Computed values

Within DFT (LDA), an isolated sheet of ordered MoS<sub>0.5</sub>Se<sub>1.5</sub> (Pmn2<sub>1</sub>) (1-layer) (remark: doubtful) is found to have an electron affinity (EA) of 4.4 eV.

Within HSE06@PBE, a thin (0001)-oriented layer of rhodium sesquisulfide (Rh<sub>2</sub>S<sub>3</sub>) (approx. thickness 8 Å, In instead of the outermost Rh) is found to have an electron affinity (EA) of 4.0 eV.

Within DFT (LDA), zinc-blende gallium antimonide(110) surface (8.6-Å-thick slab) is found to have an electron affinity (EA) of 4.2 eV. Measurements on it find an electron affinity of 4.06 eV (single crystal, (110) face, photoelectric threshold minus gap).

The (010) surface of Ta2O5 (Pmmn) (13.1 Å film) was studied in DFT-r2SCAN, where its electron affinity (EA) equals 4.5 eV. In the lab, Ta2O5 (phase not stated) shows an electron affinity of 3.3 eV.

zinc-blende boron phosphide(110) surface (11.3-Å-thick slab) was studied in WC, where its electron affinity (EA) equals 5.4 eV.

Within DFT (LDA), an isolated sheet of HfSSe (Cm) (2L) (remark: doubtful) is found to have an electron affinity (EA) of 5.4 eV.

Within DFT-PBE, β-gallium(III) oxide(100) surface (18.2-Å-thick slab) is found to have an electron affinity (EA) of 5.0 eV. Experimentally, it has an electron affinity of 4 eV (single crystal, (100) face, photoemission spectroscopy).

ordered SnS<sub>0.5</sub>Se<sub>0.5</sub>(11-20) surface (R-3m) (4.1-Å-thick slab) was studied in DFT-PBEsol, where its electron affinity (EA) equals 3.6 eV.

The (110) surface of Cs2NaInCl6 (Fm-3m) (14.8 Å film) was studied in DFT-PBE, where its electron affinity (EA) equals 3.9 eV.

ordered In<sub>0.5</sub>Al<sub>0.5</sub>P<sub>0.5</sub>As<sub>0.5</sub>(11-20) surface (R3m) (12.4-Å-thick slab) was studied in DFT-PBE, where its electron affinity (EA) equals 4.0 eV.

A sheet of H2P2ZrO6 (P-3m1) (2 layers) was studied in PBE+D3(BJ), where its electron affinity (EA) equals 2.2 eV.

Within DFT-PBEsol, the (100) surface of TiSiO4 (Cmmm) (6.2 Å film) is found to have an electron affinity (EA) of 4.6 eV.

An isolated sheet of WMo<sub>2</sub>S<sub>4</sub>Te<sub>2</sub> was studied in DFT-PBEsol, where its electron affinity (EA) equals 3.8 eV.

Within RPBE+D3, a sheet of Sn2SiGeSe8 is found to have an electron affinity (EA) of 5.2 eV.

ordered In<sub>0.2</sub>Ga<sub>0.4</sub>Al<sub>0.4</sub>Sb(11-20) surface (R3m) (8.9-Å-thick slab) was studied in PBE+D4, where its electron affinity (EA) equals 3.9 eV.

zinc-blende Si<sub>0.5</sub>Ge<sub>0.5</sub>(110) surface (hydrogen-terminated film, 15.7 Å thick) was studied in DFT (LDA), where its electron affinity (EA) equals 3.7 eV.